First-principles data

Calculations on Ni2PdCo (Pmm2, orthorhombic) (biaxial ε_∥ = +2.4%, (010) plane) with PBEsol yield an electronic DOS in a window of about ±0.2 eV centered on the Fermi energy of 1.459 states/eV per atom, a Fermi-surface average of v_F of 2.007 10⁵ m/s, a spin polarisation of the electronic states near the Fermi level of -78.36 %, a maximum spin magnetic moment on a single atom of 1.835 Bohr magnetons, an E_strained − E_unstrained of 13.97 meV atom⁻¹ and a mean in-plane stress (negative in compression) of 7.546 GPa. With r2SCAN, we obtain for K3CsCl4 (Pm-3m, cubic) (biaxial ε_∥ = +1.6%, (001) plane) a volume of 35.5 Å³ per atom. With PBEsol, we obtain for HfTiN (Cmmm) (-3% uniaxial strain along [010]) a distance from N to its farthest first-shell neighbor of 2.179 angstrom and a mean transverse strain ε_trans of 0.733 %. With LDA, we obtain for Cd5Se4Te (I-4m2) (remark: without LO-TO splitting) an ω_max(Γ) of 207 cm⁻¹. With PBEsol, we obtain for Sn2Cd3Pt3 (Pm, monoclinic) (biaxial ε_∥ = -3%, (001) plane) (remark: doubtful) an E_strained − E_unstrained of 10.90 meV atom⁻¹. Calculations on zinc-blende SiSn with PBEsol yield an energy difference ΔE with respect to the P-3m1 phase of -86.48 meV atom⁻¹. With RPBE, we obtain for TiHfO4 (I-4m2, tetragonal) a theoretical minimum direct energy gap of 2.678 eV. With PBE+D3(BJ), we obtain for CdCsF2I (Pmmm, orthorhombic) (biaxial ε_∥ = -1%, (001) plane) a hole effective mass (harmonic mean over directions) of 0.664 mₑ, an E_strained − E_unstrained of 0.891 meV atom⁻¹ and a mean in-plane stress (negative in compression) of -0.644 GPa. Calculations on AlSc3N4 (Cmmm, orthorhombic) with HSE06 yield a theoretical energy band gap of 1.26 eV. Calculations on BaSrZn2O2S2 (Amm2) with PBEsol yield a theoretical energy band gap of 2.25 eV. With Stillinger-Weber (force field), we obtain for Cd5S2Se2Te (I-4m2, tetragonal) (under uniaxial strain of -3% in the [001] direction) (remark: without LO-TO splitting) an ω_max(Γ) of 378 cm⁻¹. With PW91, we obtain for a sheet of WNbS4 a vacuum work function of 6.04 eV. Calculations on wurtzite InN (P63mc) (+0.5% biaxial strain in the (0001) plane) with PBEsol yield an ε_⊥ (normal to the (0001) plane) of -0.405 %. Calculations on wurtzite CdS (P63mc) (+4.5% shear strain between [11-20] and [0001]) with PBE+D3(BJ) (remark: without LO-TO splitting) yield an ω_max(Γ) of 291 cm⁻¹. Experimentally, CdS (F-43m) has a highest zone-centre phonon of 246 cm⁻¹ (film, 4.1 nm, 100 K, in situ resonant Raman). Calculations on α-CsPbI3 (Pm-3m) with HSE06@PBE yield a theoretical minimum direct energy gap of 1.961 eV. With HSE06, we obtain for Mn2PCl (Cm) (+2.4% biaxial strain in the (001) plane) a maximum spin magnetic moment on a single atom of 3.870 Bohr magnetons.